Simulation summary

r2SCAN predicts that Ga7RhTi8O28 (space group No. 1) has a modulus of rigidity of 27 GPa and an E of 74 GPa.

a learned potential (on structures that it relaxed and DFT didn't) predicts that SrY5ZnS5 (space group P4/nmm) (ion: S, by: vacancy, directions: 3) has an activation energy for sulfur migration in all three dimensions by the vacancy mechanism, from a machine-learned interatomic potential of 3.16 eV.

In experiments on Mn5Ge3 (P63/mcm), the ordered moment is 3.32 μB (for Mn, roughly, the larger of two Mn sites, at 5 K, by neutron diffraction, on a powder) and the saturation magnetisation is 1.24 T. r2SCAN gives Mn5Ge3 (space group P63/mcm) a largest local moment of 3.45 Bohr magnetons, a J_s of 1.60 T, a magnitude of the spin polarization at the Fermi level of 8 % and an energy gain of the FM state over the most stable alternative spin configuration of 14 meV per magnetic atom.

r2SCAN predicts that TiNbN2 (space group No. 194) has a mass per unit volume of 6.94 g cm⁻³, a decomposition energy ΔE_d (compound minus competing phases) of 43 meV/atom, a cohesive energy of the solid of 6.77 eV/atom and a total density of states (TDOS) at E_F of 0.60 per eV per atom.

r2SCAN predicts that the (11-20) surface of AcI3 (space group P63/m) has a surface formation energy of 0.10 J m⁻².

r2SCAN predicts that the (100) surface of TlZrF7 (space group No. 14) has an E_ads of CO (r2SCAN) of -0.33 eV.

r2SCAN+rVV10 predicts that Mg(OH)F (space group No. 164) has a vertical energy gap from the conduction band edge to the next band up of 2.35 eV, a smallest energy separation to the next band among states near the valence band maximum of 0.00 eV, a smallest principal effective mass of holes of 3.39 m_0, a magnitude of the exchange splitting of the valence band edge of 0.00 eV and a splitting between the top two valence bands at the VBM of 0.00 eV.

r2SCAN predicts that Hf15AsO32 (space group No. 1) has a formation enthalpy of -3.62 eV/atom.

r2SCAN gives Ta9S5 (space group No. 39) a bulk modulus B of 145 GPa.

r2SCAN+rVV10 predicts that GeAs4S8 (space group F-43m) has a net spin moment of 0.00 μB/atom.

r2SCAN predicts that Mo4GaSi7 (space group No. 6) (slab: large) has a r²SCAN relative adsorption energy ΔΔE_ads(H2O − NH3) of 0.20 eV.

HSE06 gives CaZnAl2GeTe3 (space group P21) a computed electronic band gap of 1.53 eV.

r2SCAN gives Ti7Ta2O7N2 (space group No. 38) a cell volume per atom of 10.5 Å^3/atom.

a search for surface states (r2SCAN+rVV10) gives Mg6ZnAlSbTe7 (space group Pmn21) a computed in-gap extent of unoccupied surface states below the bulk CBM of 0.13 eV, a computed extension of filled surface states into the gap from the valence band edge of 0.02 eV and a computed total in-gap energy width of surface states of 0.15 eV.

r2SCAN predicts that Hf2TaO5N (space group No. 14) has a modulus of rigidity of 114 GPa and an E of 297 GPa.

r2SCAN gives the (112) surface of TiSi2O6 (space group C2/c) a surface formation energy of 1.25 J m⁻².

r2SCAN predicts that CoNi2B (space group No. 62) has a mass per unit volume of 8.40 g cm⁻³, a decomposition energy ΔE_d (compound minus competing phases) of 55 meV/atom, a cohesive energy of the solid of 5.22 eV/atom and a total density of states (TDOS) at E_F of 0.64 per eV per atom.

r2SCAN gives Ag3Zn (space group No. 187) a mass per unit volume of 9.76 g cm⁻³, a cohesive energy of the solid of 2.52 eV/atom and a total density of states (TDOS) at E_F of 0.314 per eV per atom.

PBEsol predicts that the (10-16) surface of VNi2Be (space group P63/mmc) (no spin) has an E_vac − E_F of 4.26 eV.

the study of doping limits (r2SCAN, against HSE06's band edges) gives TaSbO5 (space group No. 9) an E_F − E_V at the p-type doping limit of 1.52 eV and an n-type dopability limit below the conduction-band minimum (CBM) of 0.09 eV.

r2SCAN+rVV10 predicts that the (010) surface of K2PbSnBr2Cl4 (space group No. 14) has a surface formation energy of 0.22 J m⁻².

r2SCAN predicts that the (021) surface of In3TaO7 (space group No. 20) (remark: perhaps lowered by a distortion) has a surface formation energy of 0.93 J m⁻².

r2SCAN predicts that Pt2Nb4N3 (space group No. 166) has a cell volume per atom of 12.6 Å^3/atom.

r2SCAN gives the (10-1) surface of KNa3Al4Te6 (space group No. 12) a valence band maximum below the vacuum level of 4.51 eV.

r2SCAN gives Hf8N (space group No. 10) a computed electronic band gap of 0.00 eV.

r2SCAN predicts that a neutral oxygen monovacancy in Ca2RuO4 (space group No. 61) has a total magnetic moment change ΔM upon vacancy formation of 0.00 Bohr magnetons.

HSE06 predicts that AgZn2IrO4 (space group P-3m1) has a computed electronic band gap of 1.18 eV.

r2SCAN gives Lu2Hf2N (space group No. 164) a mass per unit volume of 11.84 g cm⁻³, a decomposition energy ΔE_d (compound minus competing phases) of 135 meV/atom, a cohesive energy of the solid of 5.94 eV/atom and a total density of states (TDOS) at E_F of 0.63 per eV per atom.

r2SCAN predicts that the (011) surface of LaBi10AuTa4O28 (space group No. 1) has a surface formation energy of 0.67 J m⁻².

r2SCAN predicts that KAs3O5 (space group C2/m) has a formation enthalpy of -1.40 eV/atom.

Experimentally, V2O3 (R-3c) has a work function of 4.9 eV (average for clean surface). r2SCAN gives the (0001) surface of rhombohedral V2O3 an E_vac − E_F of 3.39 eV.

In the lab, Zr9S2 (I41/amd) shows a volume of 20.77 Å³/atom (diffraction). r2SCAN gives Zr9S2 (space group No. 141) a cell volume per atom of 21.0 Å^3/atom.